Computed values

crystal; space group; method; remark; calculated band-gap energy [eV]; lab value
LiTlTeO3; R3m; HSE06 hybrid DFT; -; 3.56; -
KCuZnS2; I-4m2; HSE06 hybrid DFT; -; 2.57; -
Pd5AlI2; I4/mmm; rev-vdW-DF2; -; 0.00; -
TlAs; P3̄m1, No. 164; r2SCAN meta-GGA; -; 0.00; -
NaMgPd₂Sb₂; P4̄m2, No. 115; r2SCAN meta-GGA; -; 0.00; -
LiAuS₂; C2/m, No. 12; HSE06 hybrid DFT; -; 0.69; -
RbNbCl₆; F4̄3m, No. 216; HSE06 hybrid DFT; -; 3.21; -
wadeite-type K₂TiSi₃O₉; -; HSE06 hybrid DFT; -; 5.20; -
CsLuO2; R-3m; r2SCAN meta-GGA; -; 2.72; -
NaCrSe₂; R3̄m, No. 166; HSE06 hybrid DFT; -; 1.45; -
WMoTe₄; P6̄m2, No. 187; HSE06+D3; -; 1.00; -
Li₂ZnSiS₄; I4̄, No. 82; HSE06 hybrid DFT; -; 4.47; Li2ZnSiS4 (orthorhombic): band gap = 3.9 eV
VO(OH)₂; Pmc2₁, No. 26; r2SCAN+rVV10; -; 1.39; -
NaSn₂(AsO₄)₃; R3̄c, No. 167; r2SCAN+rVV10; -; 2.96; -
P₃NSe₃; R3, No. 146; HSE06 hybrid DFT; -; 2.26; -
CsIO3; R3m; HSE06 hybrid DFT; -; 4.30; band gap = 4.2 eV (powder)
BaAu4; I4/mmm; r2SCAN meta-GGA; -; 0.00; -
K2LiBP2; P21/c; HSE06 hybrid DFT; -; 2.37; -
NdTaO₄; P2₁/c, No. 14; HSE06 hybrid DFT; 4f levels left out; 5.22; -
CrSeI; P4₂/mmc, No. 131; HSE06 hybrid DFT; -; 0.59; -
RbNaAl₂Te₄; I422, No. 97; HSE06 hybrid DFT; -; 2.29; -
CdGeSiO5; C2/c; HSE06 hybrid DFT; -; 3.87; -
Cu₂O; Fd3̄m, No. 227; HSE06 hybrid DFT; -; 2.61; Cu2O (Pn-3m): band gap = 2.1 eV (298 K)
La4Ge3; I-43d; HSE06 hybrid DFT; -; 0.00; -
LiPb₂Br₅; I4/mcm, No. 140; DD-r2SCANH with spin-orbit coupling; -; 4.26; -
KBaCuO3; Imm2; GGA-PBE; -; 0.00; -
YbInGa; P6₃mc, No. 186; BEEF-vdW; -; 0.00; -
TlSe; R3̄m, No. 166; r2SCAN meta-GGA; -; 0.00; TlSe (tetragonal, I4/mcm): band gap = 0.73 eV (single crystal, indirect, optical absorption)
MnP-type WP; -; r2SCAN meta-GGA; -; 0.00; band gap = 0 eV (B31, a metal, no gap)
CsCuH2; C2/c; HSE06 hybrid DFT; -; 2.32; -
RbTlCl₂; Fm3̄m, No. 225; DD-r2SCANH with spin-orbit coupling; -; 5.69; -
HCl phase III; -; HSE06 hybrid DFT; -; 7.28; -